DFT results

O6Pb2SnTi (space group P4/mmm, No. 123) by DFT-PBE → density ρ 8.459 g cm⁻³, mean nearest-neighbor separation 2.156 Å, a 4.060 Å, c lattice constant 8.061 Å, average Pb-site bond length (12 nearest neighbors) 2.864 Å
Ti (space group Fm-3m) by revPBE → bulk modulus B0 109 GPa [measured: Ti (P63/mmc): bulk modulus = 105.1 GPa (300 K)]
As2SeTe2, 2D form by DFT-PBE → ionization potential (IP) 4.68 eV
MgSe2Zn (space group P3m1, No. 156) by PET-OMat-S (machine-learned potential) → lowest zone-center optical phonon frequency (negative if imaginary) 53.10 cm-1
GeO8Si3 (space group C2/m, No. 12), biaxially strained by +0.5% in the (100) plane by DFT-PBE → orientationally averaged effective hole mass (harmonic average) 1.305 mₑ, strain-induced change in total energy 0.583 meV per atom, avg. in-plane stress (+ = tension) 2.573 GPa
TiNbNi2Si4 (space group P2/m) by MACE-MPA-0 (machine-learned potential) → formation energy per atom -0.47 eV per atom
Co2P2SiTi3 (space group Cmcm, No. 63) by DFT-PBE → formation energy per atom -0.97 eV per atom
AuInMn2 (space group P4/mmm, No. 123) by DFT-PBEsol → formation energy per atom 0.10 eV per atom
L12 Fe3Pt (space group Pm-3m, No. 221) by LAK → magnetization M 2.35 Bohr magnetons per atom [measured: saturation moment per atom = 2.2 μB (Cu3Au (L1_2) type, ordered, extrapolated to 0 K, magnetization)]
HgMnS2 (space group Cm, No. 8) by DFT-PBEsol → volume 22.5 Å3/atom
MoSe4W (space group Pmmn, No. 59), -4.5% strain applied along the [001] axis by r²SCAN+D3(BJ)-ATM (remark: without LO-TO splitting) → highest Γ-point phonon frequency 349 cm-1
hcp In by rev-vdW-DF2 (remark: without LO-TO splitting) → highest Γ-point phonon frequency 120 cm-1
D022 VPt3 (space group I4/mmm) by MEAM (force field) → volume 14.5 Å3/atom [measured: volume = 14.36 Å³/atom (diffraction)]
Bi2FeO6Sc (space group R3, No. 146), +1.5% strain applied along the [0001] axis by PET-OMat-S (machine-learned potential) (remark: not the ground state) → volume 13.6 Å3/atom
AlGaInN3 (space group Cm, No. 8) by DFT-PBE → conduction-band effective mass 0.15 mₑ
H4Li3Na (space group Pmmm, No. 47), biaxially strained by -1.5% in the (100) plane by DFT-PBE → conduction-band effective mass 0.37 mₑ
BaNa2S2 (space group P-3m1, No. 164) by PET-OMAD-S+D3(BJ) (machine-learned potential) → single-crystal elastic constant C44 25.18 GPa, νH 0.274, aggregate compressional wave velocity VP 4.576 km s⁻¹, polycrystalline transverse sound velocity 2.554 km s⁻¹, Debye temperature from elastic constants 288.5 K
L21 InNi2Sc by DFT-PBEsol → DOS near EF (about ±0.2 eV) 0.633 states/eV per atom, average band velocity magnitude at EF 4.863 10⁵ m/s
cassiterite (O2Sn) by DFT-PBE → bulk modulus B0 171 GPa [measured: bulk modulus = 203 GPa (rutile)]
CNb (space group P63/mmc, No. 194) by DFT-PBEsol → volume 12.9 Å3/atom [measured: CNb (Fm-3m): volume = 11.16 Å³/atom (diffraction)]
GaN2Y (space group R-3m, No. 166) by GW (G0W0 from PBE) → calculated band gap 2.25 eV
HfSSe3Ti (space group P3m1, No. 156) by PBE+D3(BJ) → formation energy per atom -1.27 eV per atom
NiPdSi2 (space group Pmc21, No. 26) by DFT-PBEsol → a 3.376 Å, lattice constant b 5.839 Å, c lattice constant 5.346 Å, density ρ 6.974 g cm⁻³, mean nearest-neighbor separation 2.326 Å, distance from palladium to the closest atom in its first coordination shell 2.393 Å
FeHS2 (space group Cmcm, No. 63) by DFT-PBEsol (remark: doubtful) → volume 13.3 Å3/atom